1. orthorhombic GaNiLu in Pnma, No. 62: DFT-r2SCAN shear modulus 36 GPa, Young modulus 99 GPa
2. monoclinic barium pernitride in C2/c, No. 15, no spin: DFT-r2SCAN formation energy from the elements -0.66 eV/atom; vs measured: BaN2 (C2/c): formation enthalpy -0.593 eV/atom (298 K)
3. rhombohedral potassium hexahydroxoplumbate(IV) in R-3, No. 148: r2SCAN+rVV10 shear modulus 18 GPa, Young modulus 47 GPa
4. orthorhombic HfCs<sub>2</sub>O<sub>3</sub> in Cmcm, No. 63: DFT-r2SCAN crystal density 6.33 g/cm^3, energy relative to competing phases -71 meV atom⁻¹, E<sub>coh</sub> 5.40 eV/atom
5. monoclinic CsAsCl<sub>4</sub>(11-1) in P2<sub>1</sub>, No. 4: DFT-r2SCAN surface formation energy 0.08 J/m²
6. AgZn2AlTe4 in I-42m: G0W0 with spin-orbit coupling calculated energy gap 2.10 eV
7. cubic double perovskite AlSr<sub>2</sub>SbO<sub>6</sub>: DFT-r2SCAN volume per atom 11.7 Å^3/atom
8. rhombohedral Ni<sub>4</sub>MgO<sub>8</sub> in R-3m, No. 166: r2SCAN+U total magnetic moment per atom 0.00 Bohr magnetons per atom
9. CoSn2O5 in Cmcm: r2SCAN+U crystal density 5.98 g/cm^3
10. monoclinic Cu<sub>3</sub>SiO<sub>4</sub> in C2, No. 5: r2SCANh formation energy from the elements -1.41 eV/atom
11. hexagonal Mg<sub>5</sub>Ca in P-62m, No. 189: DFT-r2SCAN total magnetic moment per atom 0.00 Bohr magnetons per atom
12. monoclinic SrSiN<sub>2</sub> in P2<sub>1</sub>/c, No. 14: DFT-r2SCAN bulk modulus B<sub>0</sub> 110 GPa
13. W2B in I4/mcm: DFT-r2SCAN volume per atom 12.3 Å^3/atom; vs measured: volume 12.26 Å³/atom (diffraction)
14. chalcopyrite copper indium telluride: r2SCAN+rVV10 calculated energy gap 0.46 eV; vs measured: band gap 0.95 eV (chalcopyrite, 298 K)
15. orthorhombic Fe<sub>4</sub>YSi<sub>2</sub> in Pnnm, No. 58: DFT-r2SCAN shear modulus 76 GPa, Young modulus 192 GPa
16. half-Heusler FeTiSb(110): DFT-r2SCAN surface formation energy 1.52 J/m²
17. tetragonal RhNiAs in P4/nmm, No. 129: DFT-r2SCAN formation energy from the elements -0.27 eV/atom
18. CoPtF6 in R-3: r2SCAN+U largest site-resolved magnetic moment 2.64 μB, magnetisation μ<sub>0M</sub> 0.35 T, magnetic energy difference ΔE = E<sub>other</sub> − E<sub>FM</sub> (lowest-energy other order) 1 meV per magnetic atom
19. Cr5O12 in Pbcn: DFT-HSE06 calculated energy gap 3.27 eV
20. SrInI3 in Cmcm, (010) surface: r2SCAN+rVV10 surface formation energy 0.19 J/m²
21. tetragonal Nb<sub>6</sub>NaSe<sub>8</sub>(110) in I-42m, No. 121: DFT-r2SCAN (remark: perhaps lowered by a distortion) surface formation energy 0.38 J/m²
22. cubic MgK<sub>6</sub>H<sub>8</sub> in Fm-3m, No. 225: DFT-r2SCAN total magnetic moment per atom 0.00 Bohr magnetons per atom
23. orthorhombic phosphoryl bromide(001) in Pnma, No. 62: r2SCAN+rVV10 surface formation energy 0.15 J/m²
24. fresnoite-type V<sub>3</sub>Rb<sub>2</sub>O<sub>8</sub>: r2SCAN+U formation energy from the elements -2.46 eV/atom